DFT results

When the (11-22) surface of WAl5 (space group P6322) is calculated with r2SCAN, the work function is 4.34 eV.
When TiSe (P63/mmc) is measured, the volume is 17.06 Å³/atom (diffraction). When NiAs-type titanium monoselenide is calculated with r2SCAN, the volume is 18.1 Å³ per atom.
When MgGa2Te4 (space group P-3m1) is calculated with HSE06+D3, the calculated band gap is 0.78 eV.
We ran r2SCAN+rVV10 on PtBrCl (space group R-3m, #166) and found that its energy of formation is -0.42 eV per atom.
When the (100) surface of Na4Bi2O5 (space group P-1) is calculated with r2SCAN, the surface energy is 0.39 J/m².
We ran r2SCAN on the (010) surface of Ti6Ge5 (space group Ibam) and found that its adsorption energy of whole H2 in r2SCAN is -0.39 eV.
We ran r2SCAN on Pd13Ge2 (space group C2/m, #12) and found that its energy of formation is -0.21 eV per atom.
When CaAl2O4 (P21/c) is measured, the formation enthalpy is -2321.3 kJ/mol (298 K). We ran r2SCAN on CaAl2O4 (space group P21/m) and found that its energy of formation is -3.34 eV per atom.